hexagonal diamond Sn (P6₃/mmc, #194); GFN1-xTB (tight binding); cell volume per atom 34.5 Å³/atom; vs expt.: Sn (I41/amd): volume = 27.05 Å³/atom (diffraction)
BaSrHfZrO6 (Cm); LDA; cell volume per atom 13.7 Å³/atom